Calculated properties

Task: estimate the HSE06 result for BaGe<sub>4</sub>O<sub>9</sub> (space group P321, no. 150).
Answer: calculated minimum vertical band gap 5.225 eV

Task: estimate the GW (G₀W₀@r2SCAN) result for CaIrO3-type Ga<sub>2</sub>O<sub>3</sub>.
Answer: calculated minimum vertical band gap 3.430 eV
In experiments on Ga2O3 (β, C2/m), the smallest direct gap is 4.9 eV (ARPES).

Q: What does HLE17 give for Sr<sub>2</sub>SnF<sub>8</sub> (space group C2/m, no. 12)?
A: The calculated minimum vertical band gap is 5.157 eV.

Task: estimate the r²SCAN result for AgScSe<sub>2</sub> (space group Ama2, no. 40).
Answer: calculated minimum vertical band gap 1.299 eV

Q: What does DD-PBE0 give for C<sub>5</sub>H<sub>4</sub>O<sub>3</sub> (space group P2<sub>1</sub>/c, no. 14) (at 4 GPa)?
A: The calculated minimum vertical band gap is 5.867 eV.

Q: What does rVV10 give for C<sub>20</sub>H<sub>17</sub>N<sub>3</sub>O<sub>3</sub> (space group P1, no. 1) (at 1 GPa)?
A: The calculated minimum vertical band gap is 2.848 eV.

Q: What does sX-LDA give for GaAl<sub>5</sub>P<sub>5</sub>As (space group P3m1, no. 156)?
A: The calculated minimum vertical band gap is 2.312 eV and the hole eff. mass (directional harmonic avg.) is 0.368 m0.

Q: What does HSE06 give for Cs<sub>2</sub>CuIrBr<sub>6</sub> (space group Fm-3m, no. 225) (on the lattice of Cs2CuIrCl6)?
A: The calculated minimum vertical band gap is 1.364 eV.

Q: What does PBEsol give for FeSi-type RuSi (space group P2<sub>1</sub>3, no. 198) (+2.4% uniaxial strain along [110], other dimensions held)?
A: The calculated minimum vertical band gap is 0.302 eV.
In experiments on unstrained RuSi (P213), the band gap is 0.26 eV (electrical transport).

Task: estimate the HSE12 result for Ba3La3YO9 (space group R3).
Answer: calculated minimum vertical band gap 4.931 eV

Q: What does DD-PBE0 give for NaHSe (space group P2<sub>1</sub>/m, no. 11)?
A: The calculated minimum vertical band gap is 4.362 eV.

Task: estimate the HSE06 result for K<sub>2</sub>TeI<sub>6</sub> (space group I4/m, no. 87).
Answer: calculated minimum vertical band gap 2.511 eV